compound, space group, functional, result, observed
LaCrTeO₆, No. 163, r2SCAN+U, La 5d PDOS per atom integrated over occupied states 1.0; normalized first moment of the occupied La 5d projected density of states about the VBM -3.66 eV; La 4f PDOS per atom integrated over occupied states 0.2; normalized first moment of the occupied La 4f projected density of states about the VBM -2.53 eV; Cr 3d PDOS per atom integrated over occupied states 4.1; normalized first moment of the occupied Cr 3d projected density of states about the VBM -1.87 eV, -
Li₂MnHfO₄, No. 119, r2SCAN+U, electron effective mass m* 0.65 mₑ, -
Li₂P₂S₆, No. 12, r²SCAN, electron effective mass m* 1.60 mₑ, -
LaRh2Sn2, P4/nmm, r²SCAN, rigidity modulus 32.5 GPa; Young's modulus E 89.4 GPa; Poisson's ratio ν 0.38; mass density 8.86 g cm⁻³; bulk modulus B 119 GPa; Ranganathan–Ostoja-Starzewski anisotropy index 0.16, -
ScZrGa4, Imm2, r²SCAN, reflectivity (450 nm) 54 %; reflectivity (550 nm) 52 %; reflectivity (633 nm) 53 %; reflectivity (650 nm) 53 %, -
α-Hg₂MoO₄, -, r2SCAN+rVV10, average net Bader charge per Hg atom 0.65 e; average net Bader charge per Mo atom 2.79 e; average net Bader charge per O atom -1.02 e, -
MgRhSn, No. 216, r²SCAN, DOS(EF) (with SOC) 0.54 per eV per atom, -
AgNiSe2, P63/mmc, r²SCAN, V/N 20.7 Å³ per atom, -
Na₂SrCeCl₈, No. 10, r2SCAN+rVV10, ΔE(VB1–VB2) 0.06 eV, -
Ta₉Nb₂, No. 12, r²SCAN, ε2 at 3 eV excluding the intraband (Drude) term 16; ε2 at 5 eV excluding the intraband (Drude) term 17, -
Ti₂Zn₅Al, No. 55, r²SCAN, ε2 at 3 eV excluding the intraband (Drude) term 9.3; ε2 at 5 eV excluding the intraband (Drude) term 20, -
RbPtPaS₃, No. 63, r2SCAN+rVV10, nearest-neighbour Pt–S distance 2.41 Å; nearest-neighbour Pa–S distance 2.69 Å; nearest-neighbour Rb–S distance 3.29 Å, -
KFeRhSe₃, No. 2, r²SCAN, V/N 23.4 Å³ per atom, -
TlBiCdCl₆, No. 163, r2SCAN+rVV10, average QTAIM atomic volume of Tl 32.7 Å³; average QTAIM atomic volume of Bi 20.5 Å³; average QTAIM atomic volume of Cd 15.9 Å³; average QTAIM atomic volume of Cl 33.6 Å³, -
MoO(HSO₄)(SO₄), No. 14, r2SCAN+U+rVV10, average QTAIM atomic volume of Mo 10.0 Å³; average QTAIM atomic volume of H 1.2 Å³; average QTAIM atomic volume of S 3.4 Å³; average QTAIM atomic volume of O 15.1 Å³, -
TaNb₄Sb₄, No. 87, r²SCAN, V/N 21.4 Å³ per atom, -
SrPt₂InSb, No. 11, r²SCAN, magnitude of the In quadrupole coupling constant 24.9 MHz; highest NQR transition frequency for In 3.87 MHz; Vzz at the Sb nucleus 4.90 ×10²¹ V/m²; EFG asymmetry (Sb) 0.17; magnitude of the Sb quadrupole coupling constant 64.3 MHz; highest NQR transition frequency for Sb 19.2 MHz, -
Sr-celsian (SrAl₂Si₂O₈), No. 15, r²SCAN, effective mass of conduction electrons along a direction inclined 26° to the reciprocal lattice vector a* 0.46 mₑ; me*[010] 0.48 mₑ; electron effective mass at 26° from the c axis 0.48 mₑ, -
Tutton salt Tl₂Mg(SO₄)₂·6H₂O, -, r²SCAN, single-crystal elastic constant C46 0.3 GPa, -
SmYS₂Cl₂, No. 25, r2SCAN+rVV10, V/N 27.1 Å³ per atom, -
AgSbSe₂, No. 8, r2SCAN+rVV10, average net Bader charge per Ag atom 0.39 e; average net Bader charge per Sb atom 0.92 e; average net Bader charge per Se atom -0.65 e, -
Ca₃AgAu₂, No. 123, r²SCAN, ε2 at 0.5 eV excluding the intraband (Drude) term 12; ε2 at 0.75 eV excluding the intraband (Drude) term 4.5; ε2 at 1 eV excluding the intraband (Drude) term 3.2; ε2 at 1.25 eV excluding the intraband (Drude) term 3.4; ε2 at 1.5 eV excluding the intraband (Drude) term 3.2; ε2 at 2 eV excluding the intraband (Drude) term 6.5, -
La₈Sc₂In, No. 12, r²SCAN, log-log slope of magnetic moment versus volume 3.75; bulk modulus B 29.7 GPa, -
Y₂PtAl₆Ge₄, No. 166, r²SCAN, ε2 at 3 eV excluding the intraband (Drude) term 17; ε2 at 5 eV excluding the intraband (Drude) term 13, -
Ti₂NbIr, No. 225, r²SCAN, Ti 3d PDOS per atom integrated over occupied states 2.9; centroid of the occupied Ti 3d PDOS (EF = 0) -1.69 eV; Nb 4d PDOS per atom integrated over occupied states 4.6; centroid of the occupied Nb 4d PDOS (EF = 0) -1.53 eV; Ir 5d PDOS per atom integrated over occupied states 7.9; centroid of the occupied Ir 5d PDOS (EF = 0) -3.35 eV, -
AlTi₂O₄, No. 82, r2SCAN+U, conduction-band effective mass parallel to the ab plane 3.2 mₑ; electron mass parallel to the c-axis 1.4 mₑ, -
RbNiScF6, Imma, HSE, theoretical E_gap 6.11 eV, -
FeC2O4·2H2O, C2/c, r2SCAN+U+rVV10 shifted to the HSE06 gap, absorption threshold for vertical transitions at α = 1 μm⁻¹ 4.23 eV; theoretical energy difference ΔE (absorption onset minus band gap) 1.41 eV; absorption threshold for vertical transitions at α = 10 μm⁻¹ 5.66 eV; α at 589 nm (direct transitions only) 0.00 per μm; photovoltaic efficiency limit of a 0.5 μm film from direct optical transitions 0.7 %, -
NaCr₅Se₈, No. 12, r²SCAN, hull distance 15 meV per atom; cohesive energy 3.66 eV per atom; mass density 5.05 g cm⁻³, -
SrCu₉Ge₄, No. 140, r²SCAN, V/N 14.3 Å³ per atom, volume = 14.55 Å³/atom (diffraction)
CaPdPtSi₂, No. 119, r²SCAN, single-crystal elastic constant C11 190 GPa; single-crystal elastic constant C12 67.2 GPa; single-crystal elastic constant C13 97.6 GPa; single-crystal elastic constant C33 203 GPa; single-crystal elastic constant C44 60.9 GPa; single-crystal elastic constant C66 17.1 GPa, -
SrCaIn₄O₈, No. 160, r2SCAN shifted to the HSE06 gap, theoretical energy difference ΔE (absorption onset minus band gap) 0.38 eV; absorption threshold for vertical transitions at α = 10 μm⁻¹ 3.70 eV; α at 589 nm (direct transitions only) 0.00 per μm; photovoltaic efficiency limit of a 0.5 μm film from direct optical transitions 9.6 %, -